Calculated properties

AlB2-type tantalum diboride by r2SCAN -> lattice constant a 3.092 Å, cell parameter along the c axis 3.313 Å, mass per unit volume 12.26 g/cc, mean nearest-neighbor separation 2.002 Å, minimum first-shell distance around Ta 2.435 Å, longest Ta–X distance (X = first-shell neighbor) 2.435 Å [experiment: a = 3.088 Å (AlB2 type, X-ray diffraction), density 12.5 g/cm³]
Sc5SiSe4S (C2/m), -1% biaxial strain in the (001) plane by r2SCAN -> lattice constant a 11.97 Å, lattice parameter b 5.395 Å, cell parameter along the c axis 7.640 Å, mass per unit volume 4.254 g/cc, mean nearest-neighbor separation 2.641 Å, minimum first-shell distance around Si 2.638 Å
Co7 Ti2 (Fmmm, No. 69) by PBEsol -> lattice constant a 4.385 Å, lattice parameter b 8.112 Å, cell parameter along the c axis 11.58 Å, mass per unit volume 8.198 g/cc, mean nearest-neighbor separation 2.317 Å
Mo3 Se6 Ta1 Te2 (Cm, No. 8) by r2SCAN+D3(BJ) -> lattice constant a 27.12 Å, lattice parameter b 3.397 Å, cell parameter along the c axis 5.884 Å, mass per unit volume 7.505 g/cc, mean nearest-neighbor separation 2.571 Å, angle between the a and c axes of the conventional cell 102.1 degrees
Hg2 U1 (P6/mmm, No. 191) by PBEsol -> lattice constant a 5.066 Å, cell parameter along the c axis 2.962 Å, mass per unit volume 16.12 g/cc, mean nearest-neighbor separation 2.937 Å [experiment: a = 4.99, c = 3.23 Å (C32), density 15.29 g/cm³ (hexagonal)]
B6 Ca1 Cr1 V1 (Imm2, No. 44), +1.6% equibiaxial strain in (001) by r2SCAN -> lattice constant a 3.102 Å, lattice parameter b 6.793 Å, cell parameter along the c axis 8.208 Å, mass per unit volume 3.991 g/cc, mean nearest-neighbor separation 1.969 Å, minimum first-shell distance around V 2.172 Å
Ta3Si (I-4) by r2SCAN -> lattice constant a 10.26 Å, cell parameter along the c axis 5.116 Å, mass per unit volume 14.10 g/cc, mean nearest-neighbor separation 2.583 Å [experiment: Ta3Si (PTi3 type, P42/n): density 14.11 g/cm³]
Al1 Co1 Pt1 Ti1 (Pmma, No. 51), under uniaxial strain of -0.75% in the [010] direction by r2SCAN -> lattice constant a 5.487 Å, lattice parameter b 3.651 Å, cell parameter along the c axis 5.480 Å, mass per unit volume 9.948 g/cc, mean nearest-neighbor separation 2.550 Å, minimum first-shell distance around Pt 2.584 Å
Bi3 Nb1 O7 (C222_1, No. 20), +0.8% equibiaxial strain in (010) by r2SCAN -> lattice constant a 7.948 Å, lattice parameter b 10.84 Å, cell parameter along the c axis 7.675 Å, mass per unit volume 8.356 g/cc, mean nearest-neighbor separation 2.130 Å, minimum first-shell distance around O 1.906 Å
Ba2BiTaO6 (Pmm2), -3% uniaxial strain along [010] by PBEsol -> lattice constant a 4.027 Å, lattice parameter b 7.722 Å, cell parameter along the c axis 5.554 Å, mass per unit volume 7.312 g/cc, mean nearest-neighbor separation 2.128 Å, minimum first-shell distance around Bi 2.217 Å
Ga8 Ru1 U2 (P4/mmm, No. 123) by PBEsol (remark: not the ground state) -> lattice constant a 4.245 Å, cell parameter along the c axis 10.87 Å, mass per unit volume 9.623 g/cc, mean nearest-neighbor separation 2.745 Å, minimum first-shell distance around U 2.923 Å, longest U–X distance (X = first-shell neighbor) 3.355 Å [experiment: a = 4.293, c = 11.059 Å (diffraction)]
C6H5NO3 (P21/m), at 4 GPa by HSE06+D3 -> lattice constant a 6.517 Å, lattice parameter b 5.509 Å, cell parameter along the c axis 7.559 Å, mass per unit volume 1.851 g/cc, mean nearest-neighbor separation 1.142 Å, minimum first-shell distance around C 1.075 Å
Co3 Rh2 (Fmmm, No. 69), pressurized to 2.5 GPa by PBEsol -> lattice constant a 2.644 Å, lattice parameter b 4.323 Å, cell parameter along the c axis 21.00 Å, mass per unit volume 10.59 g/cc, mean nearest-neighbor separation 2.420 Å, minimum first-shell distance around Co 2.360 Å
Hf1 In1 Rh1 Ru1 (P-43m, No. 215) by r2SCAN -> lattice constant a 6.416 Å, mass per unit volume 12.51 g/cc, mean nearest-neighbor separation 2.764 Å, minimum first-shell distance around Ru 2.744 Å, longest Ru–X distance (X = first-shell neighbor) 2.776 Å
Sn3CdS4 (Pm-3m) by r2SCAN -> lattice constant a 5.722 Å, mass per unit volume 5.291 g/cc, mean nearest-neighbor separation 2.861 Å, minimum first-shell distance around Sn 2.861 Å, longest Sn–X distance (X = first-shell neighbor) 2.861 Å
Al5 Fe6 Ga1 (Cmmm, No. 65), FM spin arrangement by PBEsol -> lattice constant a 4.024 Å, lattice parameter b 12.07 Å, cell parameter along the c axis 5.699 Å, mass per unit volume 6.474 g/cc, mean nearest-neighbor separation 2.454 Å
Sn5S7 (P-3m1), +1.6% biaxial strain in the (0001) plane by r2SCAN+rVV10 -> lattice constant a 3.933 Å, cell parameter along the c axis 21.05 Å, mass per unit volume 4.816 g/cc, mean nearest-neighbor separation 2.672 Å, minimum first-shell distance around Sn 2.621 Å, longest Sn–X distance (X = first-shell neighbor) 2.959 Å
Cu1 In1 O6 Sn2 (R3, No. 146), under uniaxial strain of -2% in the [11-20] direction by r2SCAN -> lattice constant a 5.412 Å, cell parameter along the c axis 14.83 Å, mass per unit volume 6.876 g/cc, mean nearest-neighbor separation 2.038 Å, minimum first-shell distance around In 2.128 Å, longest In–X distance (X = first-shell neighbor) 2.288 Å
BaCrF6 (Fm-3m), spins up-up-down by PBEsol -> lattice constant a 8.766 Å, mass per unit volume 2.991 g/cc, mean nearest-neighbor separation 1.916 Å
dialuminum triselenide (Al2Se3) (C2/c, No. 15) by r2SCAN -> lattice constant a 6.448 Å, lattice parameter b 11.13 Å, cell parameter along the c axis 6.274 Å, mass per unit volume 4.529 g/cc, mean nearest-neighbor separation 2.475 Å, angle between the a and c axes of the conventional cell 108.7 degrees [experiment: Al2Se3 (α): density 3.9 g/cm³ (300 K)]
Hf2SnS4Se2 (P3m1), at 2 GPa by HSE06+D3 -> lattice constant a 3.641 Å, cell parameter along the c axis 17.52 Å, mass per unit volume 6.288 g/cc, mean nearest-neighbor separation 2.560 Å, minimum first-shell distance around S 2.520 Å, longest S–X distance (X = first-shell neighbor) 2.554 Å
ordered Cs2Tl2Te2Se0.5S0.5 (P-1, No. 2), -2.25% equibiaxial strain in (001) by r2SCAN -> lattice constant a 8.123 Å, lattice parameter b 8.457 Å, cell parameter along the c axis 10.01 Å, mass per unit volume 5.526 g/cc, mean nearest-neighbor separation 3.033 Å, minimum first-shell distance around S 2.629 Å
Ag6 Bi1 S4 Sb1 Se4 (P1, No. 1) by r2SCAN -> lattice constant a 7.218 Å, lattice parameter b 7.254 Å, cell parameter along the c axis 8.424 Å, mass per unit volume 5.662 g/cc, mean nearest-neighbor separation 2.499 Å
C1 N3 Ti2 V2 (Cmmm, No. 65), under uniaxial strain of +1.2% in the [001] direction by r2SCAN -> lattice constant a 5.910 Å, lattice parameter b 8.365 Å, cell parameter along the c axis 3.001 Å, mass per unit volume 5.633 g/cc, mean nearest-neighbor separation 2.061 Å, minimum first-shell distance around Ti 2.078 Å
As2S3 (P-1) by HSE06+D3 -> lattice constant a 5.793 Å, lattice parameter b 8.855 Å, cell parameter along the c axis 10.61 Å, mass per unit volume 3.177 g/cc, mean nearest-neighbor separation 2.251 Å, minimum first-shell distance around S 2.244 Å [experiment: a = 5.758, b = 8.717, c = 10.268 Å (single crystal, single-crystal X-ray diffraction, on the paper's own axes); As2S3 (monoclinic, P21/c): density 3.46 g/cm³ (298 K)]
Bi3 Sb1 Se1 Te5 (R3m, No. 160), +1% equibiaxial strain in (0001) by HSE06+D3 -> lattice constant a 4.348 Å, cell parameter along the c axis 60.86 Å, mass per unit volume 7.329 g/cc, mean nearest-neighbor separation 3.031 Å, minimum first-shell distance around Te 3.000 Å, longest Te–X distance (X = first-shell neighbor) 3.253 Å
α-TeO2 (P41212), +1% biaxial strain in the (001) plane by HSE06 -> lattice constant a 4.911 Å, cell parameter along the c axis 7.667 Å, mass per unit volume 5.733 g/cc, mean nearest-neighbor separation 1.868 Å, minimum first-shell distance around O 1.868 Å, longest O–X distance (X = first-shell neighbor) 2.120 Å [experiment: unstrained TeO2 (P41212): density 5.9 g/cm³; unstrained TeO2 (paratellurite, tetragonal, P41212): a = 4.81, c = 7.613 Å]
N4 Ta1 Zr4 (I4/m, No. 87), +1% equibiaxial strain in (001) by r2SCAN -> lattice constant a 7.161 Å, cell parameter along the c axis 4.618 Å, mass per unit volume 8.441 g/cc, mean nearest-neighbor separation 2.237 Å, minimum first-shell distance around Ta 2.228 Å, longest Ta–X distance (X = first-shell neighbor) 2.228 Å
UPt2Si2 (P4/nmm) by PBEsol -> lattice constant a 4.154 Å, cell parameter along the c axis 9.770 Å, mass per unit volume 13.48 g/cc, mean nearest-neighbor separation 2.549 Å [experiment: a = 4.197, c = 9.691 Å (CaBe2Ge2 type)]
Nb1 Pt1 S4 (P2/m, No. 10) by r2SCAN+D3(BJ) -> lattice constant a 5.617 Å, lattice parameter b 3.512 Å, cell parameter along the c axis 6.002 Å, mass per unit volume 5.838 g/cc, mean nearest-neighbor separation 2.421 Å, angle between the a and c axes of the conventional cell 90.55 degrees
S2 Se2 Sn1 Zr1 (Cm, No. 8), -1.5% equibiaxial strain in (010) by r2SCAN -> lattice constant a 12.94 Å, lattice parameter b 7.632 Å, cell parameter along the c axis 7.396 Å, mass per unit volume 4.769 g/cc, mean nearest-neighbor separation 2.584 Å, minimum first-shell distance around Sn 2.616 Å
Ta2Pt2Se5Te3 (P3m1) by rVV10 -> lattice constant a 3.770 Å, cell parameter along the c axis 24.21 Å, mass per unit volume 8.521 g/cc, mean nearest-neighbor separation 2.671 Å